Simulation summary

Task: estimate the RPBE result for Zr2TiN3 [Immm, No. 71].
Answer: electronic density of states near the Fermi level (within about 0.4 eV) 0.385 states/eV per atom

Q: What does DFT-LDA give for a Pd3Zn(0001) slab [P6_3/mmc, No. 194] (4.5 Å film)?
A: The electronic density of states near the Fermi level (within about 0.2 eV) is 1.056 states/eV per atom.

Q: What does SCAN give for ilmenite-type LiNbO3 [R-3]?
A: The atomic volume is 11.3 A^3/atom.
Measurements on it find a volume of 11.26 Å³/atom (diffraction).

Task: estimate the SevenNet-l3i5 (machine-learned potential) result for Ga substituting for Zn in MgZnO2 [Cm] (under -1.5% of biaxial strain in the (10-10) plane ({211} on the underlying cubic axes), 1 in 9).
Answer: substitutional energy -0.46 eV

Q: What does LAK give for Re2S3Se [P3m1]?
A: The electronic density of states near the Fermi level (within about 0.4 eV) is 0.715 states/eV per atom.

Task: estimate the SevenNet-0 (machine-learned potential) result for an AgCuAl2(11-20) slab [P-6m2, No. 187] (7.1 Å film).
Answer: surface energy 0.79 J m-2

Task: estimate the DFT (PBEsol) result for a theta-Al2Cu(101) slab [I4/mcm, No. 140] (5.6 Å film).
Answer: WF 4.44 eV

Q: What does DFT (PBE) give for an orthorhombic TaNi3(100) slab (6.4 Å film)?
A: The theoretical Eg is 0.00 eV.

Q: What does HSE06 hybrid DFT give for a wurtzite InN(11-20) slab [P6_3mc, No. 186] (3.5 Å film)?
A: The theoretical Eg is 1.97 eV.
As measured, bulk InN (P63mc) has a band gap of 0.72 eV.

Q: What does DFT (PBEsol) give for the (111) surface of Rh [Fm-3m] (6.5 Å film)?
A: The electronic DOS g(EF) is 1.488 states/eV per atom.

Q: What does SCAN give for a Ga2AlAsSb2(11-20) slab [P3m1, No. 156] (6.4 Å film) (remark: doubtful: it includes the strain energy of another functional's geometry)?
A: The surface energy is 0.64 J m-2.

Q: What does DFT-LDA give for a MoRu3(0001) slab [P6_3/mmc, No. 194] (6.4 Å film)?
A: The average nearest-neighbor distance is 2.572 angstrom, the slab thickness between the outermost nuclei is 4.129 angstrom and the shortest interatomic contact is 2.552 angstrom.

Task: estimate the DFT (PBE) result for a GaAlS3(100) slab [C2/m, No. 12] (7.6 Å film).
Answer: surface energy 0.14 J m-2

Task: estimate the LAK result for SiGe7 [R3].
Answer: electronic density of states near the Fermi level (within about 0.4 eV) 0.054 states/eV per atom

Q: What does WC give for a NaCuO2(010) slab [C2/m, No. 12] (6.9 Å film)?
A: The ionization potential (IP) is 4.09 eV.

Q: What does r2SCAN meta-GGA give for the (010) surface of FeNi3B4 [Amm2] (7.1 Å film) (remark: doubtful)?
A: The WF is 4.96 eV.

Task: estimate the DFT-LDA result for CuInSnO4 [Imma, No. 74].
Answer: ΔHf -1.45 eV/atom

Q: What does HSE06@PBE give for the (10-10) surface of PbZnSSe [P63mc] (10.2 Å film)?
A: The theoretical direct band gap is 2.027 eV.

Task: estimate the DFT (PBEsol) result for S(Sb) in half-Heusler ZrCoSb [F-43m, No. 216] (1 in 8).
Answer: substitutional energy 1.04 eV

Task: estimate the HSE06@PBE result for O(i)^× in Sr3Al3Si2TaO14 [P321, No. 150] (46-atom cell).
Answer: theoretical largest gap near EF 6.570 eV and theoretical ε(lowest unoccupied) − ε(highest occupied) 6.570 eV

Q: What does DFT (PBEsol) give for Zr(Nb) (site 1 of 2) in Nb3Sb [P4_2/mmc, No. 131] (under -2.4% of biaxial strain in the (001) plane, 1 in 24)?
A: The electronic density of states near the Fermi level (within about 0.4 eV) is 0.599 states/eV per atom.

Task: estimate the DFT (PBEsol) result for S(Cl) in Ba2PCl [R-3m, No. 166] (1 in 7).
Answer: substitutional energy 1.40 eV

Q: What does DFT-LDA give for a nanosheet of NbS2 [P6_3/mmc, No. 194] (3 layers)?
A: The WF is 6.37 eV.

Task: estimate the DFT (PBEsol) result for a Ni(001) slab [Fm-3m, No. 225] (5.3 Å film) (remark: doubtful: it includes the strain energy of another functional's geometry).
Answer: surface energy 2.60 J m-2
In experiments on Ni (Fm-3m), the mean surface energy is 2.385 J/m² (high temperature, printed temperature unit doubtful).

Task: estimate the MACE-MPA-0 (machine-learned potential) result for a CaLi2(100) slab [I4/mmm, No. 139] (13.3 Å film).
Answer: surface energy 0.44 J m-2

Task: estimate the DFT (PBE) result for a GaAl2As3(11-20) slab [P3m1, No. 156] (10.0 Å film).
Answer: ionization potential (IP) 5.18 eV

Task: estimate the DFT-LDA result for a D019 Ti3Ga(0001) slab (11.5 Å film) (remark: doubtful: it includes the strain energy of another functional's geometry).
Answer: surface energy 2.27 J m-2

Task: estimate the DFT (PBEsol) result for Bi(Pb) (next to 6 Mg and 6 Pb) in MgPb2 [P-6m2, No. 187] (1 in 16).
Answer: substitutional energy 0.00 eV

Task: estimate the PBE0@PBE result for a BaClBr(100) slab [P4/nmm, No. 129] (7.4 Å film).
Answer: CBM depth below vacuum 1.72 eV

Q: What does DFT (PBE) give for C(B) in FeCoB [Fmmm, No. 69] (25% C)?
A: The a-axis length is 4.237 angstrom, the unit-cell parameter b is 7.005 angstrom, the cell length c is 7.133 angstrom, the doped-site bond distance d_avg, averaged over the 10 nearest neighbours is 2.131 angstrom and the relative change in volume per atom is -0.170 %.

Task: estimate the HSE06 hybrid DFT result for a Li3Bi(0001) slab [P6_3/mmc, No. 194] (16.9 Å film).
Answer: CBM depth below vacuum 2.20 eV

Task: estimate the DFT (PBE) result for ScV2N2Br [P-6m2, No. 187].
Answer: a-axis length 3.123 angstrom and cell length c 9.375 angstrom